{"compound": "Hf4ZnSn(010) slab", "space_group": "C2/m", "system": "d_slab = 3.6 Å", "method": "PBE", "work function [eV]": 3.60}
{"compound": "bulk Janus 3R-MoSSe", "system": "two-dimensional structure, 4-layer slab", "method": "LDA", "remark": "doubtful", "work function [eV]": 3.89}
{"compound": "LaMnSi2", "space_group": "Cmcm", "system": "(001) surface, 4.0 Å film", "method": "r²SCAN", "work function [eV]": 3.39}
{"compound": "TiRuNiAl(110) slab", "space_group": "P4mm", "system": "d_slab = 8.6 Å", "method": "PBEsol", "work function [eV]": 4.59}
{"compound": "fluorite-type PtAl2(111) slab", "system": "d_slab = 10.2 Å", "method": "PBE", "work function [eV]": 4.27}
{"compound": "3R-TaS2", "space_group": "R3m", "system": "two-dimensional structure, 3-layer slab", "method": "PBE", "work function [eV]": 5.98, "expt.": "TaS2 (P63/mmc): work function = 5.6 eV"}
{"compound": "MoC", "space_group": "P63/mmc", "system": "(10-10) surface, 10.0 Å film", "method": "PBEsol", "work function [eV]": 4.56, "expt.": "MoC (phase not stated): work function = 3.8 eV"}
{"compound": "GeBiSbTe4", "space_group": "R3m", "system": "two-dimensional structure, 2-layer slab", "method": "LDA", "remark": "doubtful", "work function [eV]": 4.51}
{"compound": "TaMoS4", "system": "two-dimensional structure", "method": "PBEsol", "work function [eV]": 5.96}
{"compound": "VC", "system": "(001) film, about 8 Å thick, with Ti for the outermost V", "method": "PBE", "work function [eV]": 4.02}
{"compound": "SnGeBi4Se8", "space_group": "Cm", "system": "two-dimensional structure, 2-layer slab", "method": "r²SCAN+D3(BJ)", "remark": "doubtful: the k-mesh, or the interpolation on it, may be too coarse", "work function [eV]": 5.76}
{"compound": "TaNbW2S8", "system": "two-dimensional structure", "method": "r²SCAN", "work function [eV]": 6.02}
{"compound": "Sr2CoH6(111) slab", "space_group": "Fm-3m", "system": "d_slab = 17.2 Å", "method": "LDA", "work function [eV]": 1.12}
{"compound": "Cu3SnO4", "system": "sheet", "method": "PBE+D3", "remark": "doubtful", "work function [eV]": 4.69}
{"compound": "AuCuSn2", "system": "thin film exposing the (10-10) face, approximately 7 Å thick, with Sb on the outermost Sn sites", "method": "RPBE+D3", "work function [eV]": 4.80}
{"compound": "Ga3NSb2(100) slab", "space_group": "I-4m2", "system": "d_slab = 5.8 Å", "method": "RPBE", "work function [eV]": 4.29}
{"compound": "Hf5CN4(110) slab", "space_group": "I4/m", "system": "d_slab = 5.1 Å", "method": "PBE", "work function [eV]": 2.75}
{"compound": "B2 LuAu", "space_group": "Pm-3m", "system": "(110) surface, 12.3 Å film", "method": "PBEsol", "work function [eV]": 3.62}
{"compound": "Ta2NbC3(100) slab", "space_group": "C2/m", "system": "d_slab = 6.7 Å", "method": "PW91", "work function [eV]": 3.25}
{"compound": "NaY2ScS4(010) slab", "space_group": "C2/m", "system": "d_slab = 3.9 Å", "method": "r²SCAN", "work function [eV]": 2.41}
{"compound": "PtPdSi2(100) slab", "space_group": "Pmn21", "system": "d_slab = 7.1 Å", "method": "PBE", "work function [eV]": 4.81}
{"compound": "rutile WO2", "space_group": "P42/mnm", "system": "(100) surface, 10.0 Å film", "method": "PBE", "work function [eV]": 5.92, "expt.": "WO2 (P21/c): work function = 4.95 eV"}
{"compound": "CoAg", "space_group": "R-3m", "system": "(11-20) surface, 5.3 Å film", "method": "PBEsol", "work function [eV]": 4.37}
{"compound": "AgCuAl2", "space_group": "P4mm", "system": "(110) surface, 8.0 Å film", "method": "LDA", "work function [eV]": 4.56}
{"compound": "TaNb2WO8(010) slab", "space_group": "Cmm2", "system": "d_slab = 7.0 Å", "method": "PBE", "work function [eV]": 4.74}
{"compound": "NbMo(100) slab", "space_group": "Cmmm", "system": "d_slab = 9.7 Å", "method": "PBE", "work function [eV]": 3.72}
{"compound": "PdNiGeSi", "system": "thin film exposing the (010) face, thickness t ≈ 12 Å (ordered-cell indices), Pt substitution at the outermost Ge sites", "method": "PBEsol", "work function [eV]": 5.06}
{"compound": "MnCoPtNi", "system": "(110) film, about 8 Å thick (on the ordered crystal's own axes), with W for the outermost Mn", "method": "PBEsol", "work function [eV]": 5.27}
{"compound": "Bi2Te3", "system": "Zn substituting for Bi in a sheet, 25% Zn", "method": "TPSS", "remark": "doubtful", "work function [eV]": 5.50}
{"compound": "Pb2STe(11-20) slab", "space_group": "R-3m", "system": "d_slab = 6.5 Å", "method": "LDA", "work function [eV]": 4.54}
{"compound": "Cu", "system": "thin film exposing the (111) face, approximately 10 Å thick, with Ni on the outermost Cu sites", "method": "PBE", "work function [eV]": 5.13}
{"compound": "AlSb(100) slab", "space_group": "Cmcm", "system": "d_slab = 10.9 Å", "method": "r²SCAN", "work function [eV]": 4.69, "expt.": "AlSb (zincblende, F-43m): work function = 4.86 eV"}